{"formula": "SmRh3B", "sg": "Pm-3m", "xc": "DFT (r2SCAN)", "volume [Å³/atom]": 15, "expt.": "volume 14.76 Å³/atom (diffraction)"}